compound; symmetry; case; functional; remark; result; lab value
cubic Bi4GaIn3; P-43m, #215; -; r2SCAN; -; heat of formation -0.06 eV per atom; -
rutile WO2; P42/mnm; -0.5% biaxial strain in the (100) plane; r2SCAN; -; mean atomic volume 10.9 Å³ per atom; unstrained WO2 (P21/c): volume = 11.09 Å³/atom (diffraction)
rhombohedral As2S2Se; R3m, #160; -; rev-vdW-DF2; doubtful: two programs disagree under rev-vdW-DF2; electron effective mass 0.18 mₑ; -
tetragonal AuCoRh2; I-4m2, #119; -; r2SCAN; -; heat of formation 0.14 eV per atom; -
SnO2; P21/c; -; PBEsol; -; mean atomic volume 11.9 Å³ per atom; SnO2 (P42/mnm): volume = 11.92 Å³/atom (diffraction)
hexagonal InNi3Sn2; P6/mmm, #191; under biaxial strain of +3% in the (0001) plane; r2SCAN; -; mean atomic volume 17.7 Å³ per atom; -
orthorhombic Co3CuTi4; Pmmm, #47; under +1.5% shear between [100] and [010]; PBEsol; without LO-TO splitting; highest-frequency Γ mode without LO–TO splitting 305 cm^-1; -
orthorhombic SSb3Sc4; Cmmm, #65; keeping the Sc4As3S lattice; r2SCAN; without LO-TO splitting; highest-frequency Γ mode without LO–TO splitting 336 cm^-1; -